Simulation summary

Formula, Symmetry, Case, Theory, Formation energy [eV per atom], expt.
VSbO5, C2/c, -, r2SCAN+U+rVV10, -1.91, -
TiGe2O6, "C2/c, monoclinic", -, r²SCAN, -2.27, -
Zr2CuZn2Al, "C2/m, monoclinic", -, r²SCAN, -0.41, -
Sr3Te2S, "P-3m1, trigonal", -, r2SCAN+rVV10, -2.15, -
TlPO4, Pnma, -, r2SCAN+rVV10, -1.80, -
Li2H4TeO6, "P1, triclinic", -, r2SCAN+rVV10, -1.42, -
PbBi30TcSe40S8, "P1, triclinic", -, r2SCAN+rVV10, -0.36, -
CoPd2, "I4/mmm, tetragonal", -, r²SCAN, -0.03, -
Ba3Ir2O9, "R-3c, rhombohedral", -, r²SCAN, -1.91, -
FeRuGe3, "P-4c2, tetragonal", -, r²SCAN, -0.06, -
TlAg16Al7B8Se32, "P-4, tetragonal", -, r2SCANh, -0.43, -
titanium pyrophosphate, "P21/c, monoclinic", -, r2SCAN+rVV10, -2.73, -
Li3AlVS4, "P21/m, monoclinic", -, r2SCAN+rVV10, -1.35, -
δ-yttrium disilicate, "Pnma, orthorhombic", -, r²SCAN, -3.50, -
MgZnSiO4, "Pnma, orthorhombic", -, HSE06, -2.51, -
Ca6ZrO8, "Fmmm, orthorhombic", -, r²SCAN, -3.30, -
Fe3Ni, "Cmmm, orthorhombic", -, r²SCAN, -0.03, -
La5Y3O12, "P1, triclinic", -, HSE06, -3.59, -
HgZn4Ga16Ge3As24, "P2, monoclinic", -, r²SCAN, -0.34, -
Ti5Si4, "P41212, tetragonal", -, r²SCAN, -0.82, formation enthalpy = -683 kJ/mol (mass spectrometry)
LaCo2P4, "I4/mmm, tetragonal", -, GGA-PBEsol, -0.85, -
Zr2NTe2, P-3m1, -, r²SCAN, -1.22, -
BaYScSn2Se, "Pmmn, orthorhombic", NM calculation, r2SCAN+rVV10, -1.25, -
Ca4SbSe3, "Immm, orthorhombic", -, r2SCAN+rVV10, -1.93, -
KLa4SiTe4, R-3m, -, r²SCAN, -1.62, -
TiMnSi, "P-62m, hexagonal", -, r²SCAN, -0.67, -
LiCd12Zn3HTe15, R3m, -, HSEsol, -0.49, -
Nb3Te4Se2, "C2/m, monoclinic", -, rev-vdW-DF2, -0.61, -
Ba6P2S3, P-3m1, -, r2SCAN+rVV10, -1.84, -
Mn2RuCu, P4/mmm, -, r²SCAN, -0.13, -
Ba4SiTe2, "I-42d, tetragonal", -, r2SCAN+rVV10, -1.39, -
Nb2In4Ga, "P4/mbm, tetragonal", -, r²SCAN, -0.19, -